First-principles data

formula	symmetry	case	theory	remark	computed band gap [eV]	experiment
orthorhombic YNiGe₃	#65	(100) surface plane, 4.0 Å slab	DFT-HSE06	-	0.00	bulk YNiGe3 (Cmmm): band gap = 0 eV (a metal, no gap)
Au4In2SnSb	I4/mmm	(100) surface, 8.4 Å film	DFT-r2SCAN	-	0.00	-
monoclinic Pd₅Se	#12	(010) surface plane, 4.3 Å slab	HISS	-	0.00	-
orthorhombic NiPdCu₄Si₂	#65	-	DFT-HSE06	-	0.00	-
monoclinic ordered Y₂NiSi₁.₅Ge₀.₅	#8	-	DFT-HSE06	-	0.00	-
MgCdTe2	Pmc21	(110) surface, 11.9 Å film	DFT-PBEsol	-	1.80	-
tetragonal BaCaZn	#123	(110) surface plane, 8.2 Å slab	DFT-HSE06	-	0.00	-
orthorhombic PtCu₅Zn₆	#71	(001) surface plane, 5.7 Å slab	SG4	-	0.00	-
tetragonal ScHfAu₄	#123	(110) surface plane, 7.5 Å slab	r2SCAN+D3(BJ)	-	0.00	-
orthorhombic Ba₈Cu₃Au₃Zn₂	#42	-	DFT-HSE06	-	0.00	-
trigonal Sr₂NiCu₃Si₂	#156	(11-20) surface plane, 4.1 Å slab	DFT-HSE06	-	0.00	-
monoclinic cobalt diselenide (CoSe₂)	#12	-	DFT-HSE06	-	0.00	CoSe2 (pyrite, Pa-3): band gap = 0 eV (a metal, no gap)
triclinic ordered InSbSe₁.₅Te₁.₅	#1	free-standing 2D crystal, 2-layer	TM	-	0.00	-
hexagonal LaRuZn	#189	(10-10) surface plane, 12.0 Å slab	DFT-PBEsol	-	0.00	-
hexagonal Y₆GaAs₂	#189	-	HISS	-	0.00	-
tetragonal PdZn₃	#139	(100) surface plane, 7.5 Å slab	DFT-HSE06	-	0.00	-
AlB2-type vanadium diboride	#191	(10-11) surface plane, 3.9 Å slab	DFT (LDA)	-	0.00	bulk VB2 (P6/mmm): band gap = 0 eV (a metal, no gap)
rhombohedral RbLaSe₂	#166	-	GW (G₀W₀@r2SCAN)	-	3.29	-
orthorhombic V₁₁Cr	#65	-	HSEsol	-	0.00	-
hexagonal YbCuBi	#186	(10-10) surface plane, 4.0 Å slab	v2-sregTM	4f levels left out	0.35	-
monoclinic W₂Mo₈Cr	#12	(100) surface plane, 7.6 Å slab	HSE12	-	0.00	-
Au2Ag7PdSn2	Cm	-	DFT-HSE06	-	0.00	-
geikielite (magnesium metatitanate)	-	(10-11) surface plane, 8.3 Å slab	DFT-HSE06	-	5.09	bulk MgTiO3 (R-3): band gap = 3.7 eV (298 K)
rhombohedral Pt₇Ag₆	#166	-	DFT-PBEsol	-	0.00	-